According to our DFT code (PBEsol), GaAs: GaAs with 3 As added, in charge state −1, structure f443df has an energy relative to the starting structure of 0.00 eV.

At the GGA-PBE level, intermetallic Y3In5(110) (space group Cmcm, no. 63) shows a surface formation energy of 0.88 J/m^2.

According to r2SCAN+rVV10, the nickel palladium oxide NiPdO4 (space group P2/c, no. 13) has a volume per atom of 10.4 Å³ per atom.

According to BEEF-vdW, Pd6Ge2P (space group P-62m) has a density of 9.82 g/cm3 and a Fermi-level density of states of 0.19 per eV per atom.

According to our DFT code (r2SCAN), Sn-containing Si(001) at +4% strain in equilibrium with a reservoir of Br at Δμ = −0.4 eV has a surface energy (E_surf) of 0.694 J/m^2, a Δμ at which the surface clears of -1.12 eV, a distance in μ from phase coexistence of 0.67 eV and a segregation energy (E_segr) of -0.175 eV.

According to r2SCAN+rVV10, the indium arsenide InAs has a density of 5.60 g/cm3, an energy above the lowest-energy combination of other phases of -274 meV per atom and a cohesive energy of 3.21 eV atom⁻¹. Measurements on InAs (F-43m) find a density of 5.66 g/cm³ (given as specific gravity) and a cohesive energy of 130 kcal/mol.

At the r²SCAN level, B2O6RbTa (space group R-3, no. 148) shows a ΔHf of -2.77 eV atom⁻¹.

At the GGA-PBE level, intermetallic KY2Ga6 (space group P6/mmm, no. 191) shows a magnetic moment of 0.00 μ_B/atom.

At the r2SCAN+U level, h-FeO3Y (space group P6_3/mmc, no. 194) shows a volume per atom of 12.6 Å³ per atom. In the lab, FeO3Y (Pnma) shows a volume of 11.19 Å³/atom (diffraction).

At the DFT code (PBEsol) level, C: diamond with 1 B and 1 S added, and 4 C removed, structure 6ceaf6 shows an energy relative to the starting structure of -0.75 eV.

According to r²SCAN, intermetallic Sm3Ni2RuAl3 (space group P-62m, no. 189) (remark: 4f levels left out) has a computed band gap Eg of 0.00 eV.

At the VASP (mBJ) level, a 20-µm-thick wurtzite SiC drift layer doped at 4×10¹⁵ cm⁻³ (remark: an upper limit) shows a base-10 logarithm of the tunnel current density at breakdown of -20 A/cm².

According to r²SCAN, the barium phosphide BaP3 (space group C2/m, no. 12) has an optical dielectric constant calculated with r2SCAN of 8.85.

According to r²SCAN, the (001) facet of potassium lanthanum zirconium oxide KLaZrO4 (space group P-42_1m, no. 113) has a valence band maximum below the vacuum level of 4.39 eV.

At the GGA-PBE level, LaMgNi4 (space group F-43m) shows a magnetic moment of 0.00 μ_B/atom.

According to r2SCAN+rVV10, C2La3N2(112) (space group C2/m, no. 12) has a surface formation energy of 0.78 J/m^2.

At the vdW-DF-cx level, Na2PdCl6 (space group P-31m) shows a ΔHf of -1.18 eV atom⁻¹.

According to r2SCAN+rVV10, Cd2ZnS3 (space group Cmc21) has a volume per atom of 23.0 Å³ per atom.

At the r²SCAN level, BiCl2I (space group C2/m, no. 12) shows an effective hole mass mh* along the direction of largest mass of 1.66 m_0, a vertical energy spacing from the valence band edge to the next band below of 0.32 eV, a smallest vertical gap to the next band up among states near the conduction band edge of 0.37 eV and a minimum splitting between the top two valence bands near the VBM of 0.02 eV.

According to r2SCAN+rVV10, the (111) facet of strontium vanadium oxide SrV2O6 (space group C2/m, no. 12) has a surface formation energy of 0.51 J/m^2.

At the RPBE level, intermetallic Ho2RuPt(010) (space group Immm, no. 71) (remark: on (010), nearest to Ru) shows a RPBE activation energy for N2 dissociation from the gas phase of 0.54 eV, an activation barrier Ea for N2(ads) dissociation calculated with the RPBE functional of 1.53 eV, a DFT-RPBE transition state energy for dissociative chemisorption of N2 of 0.54 eV and a dissociative chemisorption energy of N2 with fragments on neighbouring sites at the RPBE level of -0.76 eV.

According to r²SCAN, Cd3Zn (space group P63/mmc) has a computed band gap Eg of 0.00 eV.

At the GGA-PBE level, Hg5In5Sb6Te4 (space group P-4m2, no. 115) shows a volume per atom of 36.6 Å³ per atom.

At the a learned potential, on slabs that it relaxed and DFT didn't level, the cesium lithium zinc antimonide CsLiZn2Sb2 (space group P-3m1, no. 164) (face: (0 0 1)) shows a mean surface energy γ of the equilibrium morphology (slabs relaxed by ML force field, not by DFT) of 0.42 J/m^2, a Wulff area fraction of the main facet family from slabs relaxed with a machine-learning potential but not with DFT of 37 %, a flatness of the Wulff construction from slabs optimized with a machine-learned interatomic potential and not with DFT of 1, an elongation of the equilibrium crystal shape from slabs relaxed with a machine-learned potential rather than DFT of 1.05, an equilibrium morphology sphericity (slabs optimised by ML potential, not by DFT) of 0.93 and a {001} contribution to the surface area of the equilibrium crystal shape (ECS), from slabs optimized with an ML potential rather than DFT of 19 %.